First-principles data

At the DFT-r2SCAN level, CsNiO2 (cesium nickel oxide) (Cmcm) (alternating spin-up and spin-down (001) planes) shows a D_calc of 4.269 g/cc and a mean NN distance of 2.099 Å. According to MACE-MPA-0 (machine-learned potential), IrAlO4 (iridium aluminum oxide) (Pmmm) (Pmmm-ordered, unlike-pair fraction 50%) has a formation energy per atom of -1.8 eV atom⁻¹. According to rVV10, C2N2Te3 (Pnma) (pressure: 2 GPa) (remark: doubtful) has a harmonic mean of the directional hole effective masses of 1.053 m0. At the PET-OMat-S (machine-learned potential) level, the Ta-Ni-Pt compound Ta8Ni3Pt (I4_122) shows a shear sound speed (polycrystalline) of 2.254 km/s and a Debye temperature (elastic) of 297.7 K. At the HSE06+D3 level, C5H5NO3S (P2_1/c) (pressure: 3 GPa) (remark: doubtful) shows a harmonic mean of the directional hole effective masses of 4.690 m0. According to DFT-PBEsol, Zr4Ni5Ag3Sn4 (P-43m) (remark: without LO-TO splitting) has a highest optical phonon frequency at Γ of 219 cm^-1. At the SCC-DFTB+LJ (tight binding) level, C20H14N4 (P-1) (pressure: 6 GPa) (remark: doubtful) shows an average electron effective mass of 7.82 m0. At the WC level, fct CoPt (+3.38% [100]/[001] shear strain) shows a total magnetic moment per atom of 1.1 μB/atom. As measured, unstrained CoPt (P4/mmm) has a net moment of 1.2 μB/atom. At the PET-OMat-S (machine-learned potential) level, the Zr-Mo compound Zr4Mo3 (C2/m) shows a volume of 19 Å³ per atom. According to r2SCAN+rVV10, Cs2MnBr4 (cesium manganese bromide) (I4/mmm) (remark: not the ground state) has a harmonic mean of the directional hole effective masses of 0.523 m0 and a largest local magnetic moment (spin contribution) of 4.628 Bohr magnetons. At the PET-OMAD-S (machine-learned potential) level, In2Ga2N3As (R3m) shows a wavenumber of the lowest-lying optical phonon at the Brillouin zone centre (negative if imaginary) of 47.67 cm^-1. At the DFT-HSE06 level, Y6Ga2N (yttrium gallium nitride) (Fm-3m) shows a K0 of 65 GPa. At the DFT-r2SCAN level, CaZnBiSb (calcium zinc bismuth antimonide) (I4/mmm) (same cell size and shape as SrZnBiSb) shows a theoretical VBM–CBM gap of 0.0 eV. According to TASK, Ni3Pd2Al (C2/m) has a density of electronic states g(E) within roughly 0.2 eV on either side of the Fermi level of 0.989 states/eV per atom. According to rVV10, MnC18N5H16O4 (P-1) (remark: doubtful) has a harmonic mean of the directional hole effective masses of 1.339 m0. According to PET-OMat-S (machine-learned potential), Ti2CoIrGe2 (Pmc21) has a Hill shear modulus of 69.08 GPa, an E_Hill of 182.7 GPa, a Poisson's ratio (Voigt–Reuss–Hill average) of 0.322, a longitudinal acoustic velocity (polycrystalline average) of 5.330 km/s, a shear sound speed (polycrystalline) of 2.730 km/s and a Debye temperature (elastic) of 371.7 K. At the DFT-PBEsol level, Li3CeSb2 (lithium cerium antimonide) (P-3m1) shows a R(589 nm) of 44.26 %, a n(589 nm) of 3.542, a k at 589 nm of 2.188, a n(193 nm) of 0.902 and a k at 193 nm of 2.264. According to PET-OMat-S (machine-learned potential), CsRbCa2As2 (cesium rubidium calcium arsenide) (P4mm) has a Hill shear modulus of 10.46 GPa, an E_Hill of 26.70 GPa, an elastic constant C11 of 41.53 GPa, an elastic constant C12 of 7.46 GPa, an elastic constant C13 of 12.82 GPa and an elastic constant C33 of 30.54 GPa. At the HSEsol level, Zr3AlN (zirconium aluminum nitride) (Cmcm) (uniaxial [001] strain of +3%) shows a density of electronic states g(E) within roughly 0.2 eV on either side of the Fermi level of 0.366 states/eV per atom, a strain energy Es of 10.58 meV per atom and a stress along the uniaxial loading direction (positive for tension) of 6.448 GPa. At the MS-PBEl level, TaSiGe (P3_112) (-2.4% strain along [0001], no Poisson relaxation) shows a theoretical VBM–CBM gap of 0.0 eV. In experiments on unstrained TaSiGe (phase not stated), the band gap is 0 eV (metallic, no gap). According to DFT-r2SCAN, CoVO4 (cobalt vanadium oxide) (Cmmm) (+1% (100) biaxial strain) has a longest O bond length in the first coordination shell of 1.910 Å and a strain perpendicular to the (100) plane of -0.383 %. According to DFT-r2SCAN, Ir4MgZnHf2 (I4/mmm) has a D_calc of 16.16 g/cc, a mean NN distance of 2.732 Å, a unit-cell parameter a of 6.109 Å, a c of 6.694 Å and an average distance from the Hf site to its 8 nearest neighbors of 2.732 Å. According to PBEsol+DMFT, the Fe-Pt compound FePt (Pmma) has a theoretical VBM–CBM gap of 0.0 eV. Experiment gives FePt (P4/mmm) a band gap of 0 eV (metallic, no gap). At the DFT-r2SCAN level, FrKAlAgCl6 (F-43m) shows an average electron effective mass of 0.34 m0. At the DFT-r2SCAN level, TiMnO3-II (ε_biax = -2.4% in the (0001) plane, all other strains zero) shows a largest local magnetic moment (spin contribution) of 4.367 Bohr magnetons and an average in-plane stress (tensile positive) of -12.39 GPa. As measured, unstrained TiMnO3 (R3c) has an ordered moment of 3.9 μB (for Mn, 2 K, neutron diffraction). At the DFT-PBEsol level, the Zr-Co-Al compound ZrCo4Al5 (P4/mmm) shows a formation energy per atom of -0.6 eV atom⁻¹. According to DFT (LDA), Pd2TeSeO6 (Cm) (+2% strain along [010], no Poisson relaxation) has a theoretical VBM–CBM gap of 0.8 eV. According to r2SCAN+rVV10, Mg2Hg3Te5 (magnesium mercury telluride) (I-4m2) has a formation energy per atom of -0.5 eV atom⁻¹. According to DFT-HSE06, Cu2ZnSnS4 (I-42m) has a volume of 20 Å³ per atom. In the lab, Cu2ZnSnS4 (I-4) shows a volume of 20.02 Å³/atom (293 K, diffraction). According to SevenNet-l3i5 (machine-learned potential), ErLi2Au3 (P4/mmm) (remark: not the ground state) has a formation energy per atom of -0.6 eV atom⁻¹. At the PBEsol+D3 level, InGaAs2 (Pmm2) shows a density of electronic states g(E) within roughly 0.2 eV on either side of the Fermi level of 0.355 states/eV per atom. According to OFR2, BaO4 (barium oxide) (C2/c) (remark: doubtful: it includes the strain energy of another functional's geometry) has a formation energy per atom of -1.2 eV atom⁻¹.